PBE run on t-ZrO2, -1.2% biaxial strain in the (001) plane (remark: without LO-TO splitting) finished: top optical phonon = 646 cm-1; vs experiment: unstrained ZrO2 (tetragonal, P42/nmc): highest zone-centre phonon 648 cm⁻¹ (powder, Raman spectroscopy)
rSCAN run on ScHf2TaO8 (I-4), +2% biaxial strain in the (001) plane finished: mean electron mass = 1.76 m_e
PBEsol run on TiSiO4 (P21/c) finished: energy of formation = -2.9 eV/atom
AM05 run on tetragonal HfO2, -3.6% biaxial strain in the (001) plane finished: theoretical band gap = 4.5 eV; vs experiment: HfO2 (phase not stated): band gap 5.6 eV (approximate, gate dielectric)
LDA run on Ge4S3Te (R-3m) (remark: doubtful: it includes the strain energy of another functional's geometry) finished: energy of formation = -0.2 eV/atom
SevenNet-l3i5+D3(BJ) (machine-learned potential) run on Mg3H4O5 (P-3m1), +2% uniaxial strain along [1-100] finished: energy relative to the unstrained cell = 1.601 meV/atom, uniaxial stress, positive in tension = 3.105 GPa
TASK run on Cd6S2Se3Te (P31m) finished: hole mass (harmonic mean over directions) = 0.390 m_e
rSCAN run on Ge3Br2I4 (P-3m1) (remark: doubtful: it includes the strain energy of another functional's geometry) finished: energy of formation = -0.5 eV/atom
PBEsol run on Pt2PdNiSi4 (Pm), -1.5% biaxial strain in the (001) plane finished: lattice constant a = 5.368 Å, lattice constant b = 3.458 Å, lattice constant c = 5.994 Å, density = 9.964 g/cm³, mean distance to the nearest neighbour = 2.370 Å, shortest distance from Pd to its first shell of neighbours = 2.395 Å
TASK run on CuAu-ordered AlGaN2 finished: mean electron mass = 0.27 m_e
HSE06@PBE run on zinc-blende GaN (F-43m), +3% biaxial strain in the (110) plane finished: theoretical band gap = 2.4 eV; vs experiment: unstrained GaN (zincblende, F-43m): band gap 3.3 eV (0 K)
rev-vdW-DF2 run on MoSnS4 (C2/m) finished: density = 4.586 g/cm³, mean distance to the nearest neighbour = 2.447 Å, lattice constant a = 12.64 Å, lattice constant b = 3.456 Å, lattice constant c = 6.513 Å, β of the conventional cell = 119.2 °
rev-vdW-DF2 run on ottemannite Sn2S3, +1.5% shear strain between [010] and [001] finished: hole mass (harmonic mean over directions) = 0.719 m_e, energy relative to the unstrained cell = 0.310 meV/atom, shear stress = 0.285 GPa
r2SCAN run on AlPt3 (Pm-3m) (remark: without LO-TO splitting) finished: top optical phonon = 214 cm-1
PET-MAD-S 1.6 (machine-learned potential) run on CaCu2Si2 (I4/mmm), at 6 GPa finished: volume = 15 Å³/atom; vs experiment: CaCu2Si2 (I4/mmm) at ambient pressure: volume 16.32 Å³/atom (diffraction)
r2SCAN run on K2WO4 (C2/m), +1.6% biaxial strain in the (001) plane finished: lowest optical phonon at the zone centre (negative if imaginary) = 37.50 cm⁻¹
SevenNet-0+D3(BJ) (machine-learned potential) run on Ga5Al3Se6S2 (P3m1), +1% biaxial strain in the (0001) plane finished: volume = 24 Å³/atom
SevenNet-l3i5+D3(BJ) (machine-learned potential) run on WMoS4 (P-6m2) finished: volume = 17 Å³/atom
PBEsol run on Al2BP3 (C222) finished: energy of formation = -0.4 eV/atom
PBEsol run on Al3PAsSb (P3m1) (remark: doubtful) finished: static permittivity = 12
PBEsol run on MnRuP2 (P21/m) finished: density of states within about 0.2 eV of the Fermi level = 0.577 states/eV per atom
r2SCAN run on AgPt3Au2 (C2) finished: density of states within about 0.2 eV of the Fermi level = 0.616 states/eV per atom
PBEsol run on Zr3TiO8 (P-4m2) (remark: doubtful) finished: hole mass (harmonic mean over directions) = 1.527 m_e
r2SCAN run on Pb2GeSi5 (Cm) (remark: doubtful) finished: density of states within about 0.2 eV of the Fermi level = 0.066 states/eV per atom
PBEsol run on stannite Cu2ZnGeS4 finished: elastic Debye temperature = 359.3 K; vs experiment: Debye temperature 340 K (polycrystal, from elastic constants, from ultrasonic pulse-echo speeds of sound)
PBE run on ZrS2, 2D slab finished: theoretical band gap = 1.1 eV
PBEsol run on TiNbN2 (P4/mmm), +1.6% uniaxial strain along [001], other dimensions held finished: energy relative to the unstrained cell = 4.772 meV/atom, uniaxial stress, positive in tension = 9.930 GPa
PBE run on Cd2SSe (P3m1) finished: lattice constant a = 4.291 Å, lattice constant c = 7.007 Å, density = 4.992 g/cm³, mean distance to the nearest neighbour = 2.600 Å
r2SCAN run on LuPb2AsSe6 (P4/mmm) finished: volume = 29 Å³/atom
MACE-MPA-0 (machine-learned potential) run on Ba2TiPbO6 (Amm2) (remark: without LO-TO splitting) finished: top optical phonon = 662 cm-1
PBEsol run on GaAlP2 (Pmn21) finished: volume = 20 Å³/atom
PBEsol run on Hf2ZrGeO8 (Pmm2) finished: volume = 11 Å³/atom